Computed values

Crystal & Symmetry & lab value & Functional & Result \\
\hline
chalcopyrite AgAlSe$_2$ & - & band gap = 2.55 eV (chalcopyrite) & HSE06 & calculated direct gap E$_g$^dir 2.35 eV \\
LaZrN$_2$Cl & P3m1, no. 156 & - & r2SCANh & calculated direct gap E$_g$^dir 2.90 eV; ρ$_{calc}$ 5.20 g/cc; ΔE vs. competing phases 130 meV per atom \\
Li$_3$Fe$_3$Te$_2$O$_{12}$ & P1, no. 1 & - & r²SCAN & calculated direct gap E$_g$^dir 1.81 eV \\
Rb$_5$NaSe$_3$ & Imm2, no. 44 & - & HSE06 & calculated direct gap E$_g$^dir 2.79 eV \\
Ba$_2$SrMoO$_6$ & P2$_1$/c, no. 14 & - & HSE06 & calculated direct gap E$_g$^dir 3.69 eV \\
Cs$_2$MgH$_4$ & I4/mmm, no. 139 & - & HSE06 & calculated direct gap E$_g$^dir 2.62 eV \\
SrCa$_2$TeO$_6$ & Pc, no. 7 & - & HSE06 & calculated direct gap E$_g$^dir 5.56 eV \\
rock-salt CsF & - & density = 4.64 g/cm³ (single crystal) & r2SCAN0 & calculated direct gap E$_g$^dir 8.55 eV; ρ$_{calc}$ 4.71 g/cc; ΔE vs. competing phases -361 meV per atom \\
Li3AuO2 & Ibam & - & HSE06 & calculated direct gap E$_g$^dir 2.27 eV \\
ScTaO$_4$ & P2$_1$2$_1$2, no. 18 & - & r²SCAN & calculated direct gap E$_g$^dir 3.77 eV \\
Na$_2$O$_2$ & P6$_3$/mmc, no. 194 & - & r²SCAN & calculated direct gap E$_g$^dir 2.45 eV \\
AgBa$_2$NbO$_6$ & I4/m, no. 87 & - & HSE06 & calculated direct gap E$_g$^dir 0.79 eV \\
Ca$_3$PI$_3$ & Pm$\bar{3}$m, no. 221 & - & HSE06 & calculated direct gap E$_g$^dir 2.10 eV \\
KAg$_4$VO$_4$ & F$\bar{4}$3m, no. 216 & - & HSE06 & calculated direct gap E$_g$^dir 3.44 eV \\
CsLiCl$_2$ & I$\bar{4}$m2, no. 119 & - & HSE06 & calculated direct gap E$_g$^dir 6.94 eV \\
CsCu$_3$O$_2$ & P$\bar{3}$m1, no. 164 & - & HSE06 & calculated direct gap E$_g$^dir 2.94 eV \\
Li$_3$CrF$_6$ & R$\bar{3}$, no. 148 & - & r2SCAN+U & calculated direct gap E$_g$^dir 4.24 eV \\
RbLaF$_4$ & Pnma, no. 62 & - & r²SCAN & calculated direct gap E$_g$^dir 7.14 eV \\
tetragonal Ag$_2$HgI$_4$ & - & density = 6.08 g/cm³ (powder); Ag2HgI4 (I-4): band gap = 2.45 eV (nanostructure, diffuse reflectance) & HSEsol & calculated direct gap E$_g$^dir 2.20 eV; ρ$_{calc}$ 5.95 g/cc; ΔE vs. competing phases -5 meV per atom \\
HgHfS$_2$ & R$\bar{3}$m, no. 166 & - & HSE06 & calculated direct gap E$_g$^dir 0.59 eV \\
Na$_5$BiO$_5$ & C2/m, no. 12 & - & HSE06 & calculated direct gap E$_g$^dir 2.64 eV \\
K$_2$Ag$_2$SnSe$_4$ & P2/c, no. 13 & - & HSE06 & calculated direct gap E$_g$^dir 1.79 eV \\
LaHSe & P$\bar{6}$2m, no. 189 & - & GGA-PBE & calculated direct gap E$_g$^dir 1.90 eV \\
BaTe2 & C2/c & - & HSE06 & calculated direct gap E$_g$^dir 1.08 eV \\
BaGdAuSe$_3$ & Cmcm, no. 63 & - & r²SCAN & calculated direct gap E$_g$^dir 1.79 eV \\
HgZn$_2$F$_6$ & C2/m, no. 12 & - & HSE06 & calculated direct gap E$_g$^dir 4.22 eV; ρ$_{calc}$ 5.86 g/cc; ΔE vs. competing phases 14 meV per atom \\
CoF$_4$ & P2$_1$/c, no. 14 & - & PBE+U & calculated direct gap E$_g$^dir 1.18 eV \\
Cs2TlBiF6 & Fm-3m & - & r2SCAN+rVV10 & calculated direct gap E$_g$^dir 3.13 eV \\
Cs$_2$PdCl$_4$ & C2/m, no. 12 & Cs2PdCl4 (tetragonal, P4/mmm): density = 3.39 g/cm³ & HSEsol & calculated direct gap E$_g$^dir 3.44 eV; ρ$_{calc}$ 3.50 g/cc; ΔE vs. competing phases 26 meV per atom \\
Re$_3$S$_2$Br$_5$ & R3, no. 146 & - & HSE06 & calculated direct gap E$_g$^dir 2.79 eV \\
CaHf(BO$_3$)$_2$ & Pmn2$_1$, no. 31 & - & GGA-PBE & calculated direct gap E$_g$^dir 3.93 eV \\
Hf4Ta2O13 & P1 & - & HSE06 & calculated direct gap E$_g$^dir 4.95 eV; ρ$_{calc}$ 10.72 g/cc; ΔE vs. competing phases 18 meV per atom \\